DFT results

compound & symmetry & case & functional & remark & result & observed \\
\hline
MgTi4Mn2 & R-3m & - & r2SCAN meta-GGA & - & bulk elastic modulus 78 GPa & - \\
CuHfSnO5 & Cc & - & r2SCAN+rVV10 & - & average volume per atom 11.8 Å^3/atom & - \\
Li2AgAsS4 & I-4 & light: 520, lifetime: 1, gap: HSE06, bands: semilocal, shift: -0.45 & HSE06, with r2SCAN's spin-orbit correction and a shift set by hand & with an input set by hand & theoretical cell absorber Eg 2.21 eV & - \\
Sc2Mn3Co & C2/m & - & r2SCAN meta-GGA & - & bulk elastic modulus 84 GPa & - \\
Rh2SiSe5 & Pbam & - & r2SCAN+rVV10 & - & theoretical energy band gap 0.71 eV & - \\
Zn2Ga2O5 & R3m & - & HSE06 hybrid DFT & - & theoretical direct gap Eg^dir 2.98 eV & - \\
o-trizirconium tetranitride & - & - & r2SCAN meta-GGA & - & average volume per atom 11.8 Å^3/atom & Zr3N4 (I-43d): volume 10.94 Å³/atom (diffraction) \\
Mn7As3 & Cmcm & - & r2SCAN+rVV10 & - & largest atomic magnetic moment 3.93 Bohr magnetons; saturation magnetization 0.00 T; Fermi-level spin polarization magnitude 0.00 % & - \\
Y2Rh2Hg3Zn5 & Pm & - & r2SCAN meta-GGA & - & D_calc 10.36 g cm⁻³; E_coh per atom 2.76 eV atom⁻¹; DOS at the Fermi level 0.039 per eV per atom & - \\
CaZrO & R3m & - & r2SCAN meta-GGA & - & magnetization M 0.00 μB per atom & - \\
vanadium(II) oxide & P6_3/mmc & - & r2SCAN+U & - & modulus of rigidity (G) 107 GPa; modulus of elasticity in tension 269 GPa & - \\
ErNi2ScO5 & Pmc2_1 & - & r2SCAN+U & - & average volume per atom 12.6 Å^3/atom & - \\
SbBSeS3 & P-1 & - & r2SCAN+rVV10 & - & D_calc 3.54 g cm⁻³; energy relative to competing phases 38 meV per atom; E_coh per atom 3.82 eV atom⁻¹ & - \\
Bi3GaSe6 & P2_1/m & - & r2SCAN meta-GGA & - & D_calc 6.55 g cm⁻³; energy relative to competing phases 17 meV per atom; E_coh per atom 2.97 eV atom⁻¹ & - \\
CrSnF7 & P2_1 & - & r2SCAN+U+rVV10 & - & D_calc 4.69 g cm⁻³; energy relative to competing phases 27 meV per atom & - \\
MoRh6Pd & P-6m2 & - & r2SCAN meta-GGA & - & theoretical energy band gap 0.00 eV & - \\
MgV2O3 & P-3m1 & - & r2SCAN+U & - & D_calc 4.92 g cm⁻³; energy relative to competing phases 5 meV per atom & - \\
Sr3Sc2O6 & R-3c & - & HSE06 hybrid DFT & - & formation energy -3.19 eV atom⁻¹ & - \\
Lu2VO5 & C2/m & - & r2SCAN+U & - & largest atomic magnetic moment 0.76 Bohr magnetons; saturation magnetization 0.00 T; energetic preference for ferromagnetism over the lowest-lying alternative ordering -36 meV per magnetic atom & - \\
Fe3Ge(2 1 1) & Pm-3m & - & r2SCAN+rVV10 & - & surface energy σ 2.30 J/m^2 & - \\
Cr4Sb2P3 & P-1 & - & r2SCAN+rVV10 & - & magnetization M 0.00 μB per atom & - \\
SnGeSi2 & P-3 & - & r2SCAN meta-GGA & - & magnetization M 0.00 μB per atom & - \\
Mn7Fe16O32 & P-1 & - & HSE06 hybrid DFT & - & formation energy -1.78 eV atom⁻¹ & - \\
AuScTe3 & P1 & - & r2SCAN+rVV10 & - & formation energy -0.69 eV atom⁻¹ & - \\
Rb3RhO2 & P41212 & - & r2SCAN meta-GGA & - & D_calc 4.27 g cm⁻³; energy relative to competing phases 17 meV per atom; E_coh per atom 3.26 eV atom⁻¹ & - \\
CdNiO2 & R-3m & - & r2SCAN meta-GGA & - & average volume per atom 10.9 Å^3/atom & - \\
CoPtGa2O6 & Pnnm & - & HSE06 hybrid DFT & - & average volume per atom 10.6 Å^3/atom & - \\
Cs10CrAs14O4I2 & P1 & - & r2SCAN+rVV10 & - & bulk elastic modulus 12 GPa & - \\
ferrosoferric oxide & Imma & double counting: following, bands: pbesol, kelvin: 600 & PBEsol+DMFT at 600 K, paramagnetic & probably too wide & paramagnetic DFT+DMFT gap 3.3 eV & - \\
triiron aluminide & Pm-3n & - & r2SCAN meta-GGA & - & D_calc 6.57 g cm⁻³; energy relative to competing phases 81 meV per atom; E_coh per atom 4.50 eV atom⁻¹; DOS at the Fermi level 0.50 per eV per atom & Fe3Al (Fm-3m): density 6.648 g/cm³ (X-ray) \\
TcCCl7 & P-1 & - & r2SCAN+rVV10 & - & D_calc 2.81 g cm⁻³; energy relative to competing phases 6 meV per atom; E_coh per atom 3.32 eV atom⁻¹ & - \\
BiNi2AlO6 & P21 & - & r2SCAN+U+rVV10 & the magnetic order is undecided & largest atomic magnetic moment 1.67 Bohr magnetons; saturation magnetization 0.00 T; energetic preference for ferromagnetism over the lowest-lying alternative ordering -26 meV per magnetic atom & - \\